{"formula": "InGaZnO4", "sg": "R3m", "case": "(11-20) surface, 5.0 Å film", "measured": "bulk InGaZnO4 (R-3m): band gap = 3.27 eV (powder, optical gap)", "xc": "LDA", "theoretical smallest direct gap [eV]": 1.151}
{"formula": "AlBN2", "sg": "Cm, No. 8", "case": "(010) facet, 8.2 Å film", "xc": "HSE06@PBE", "theoretical smallest direct gap [eV]": 3.308}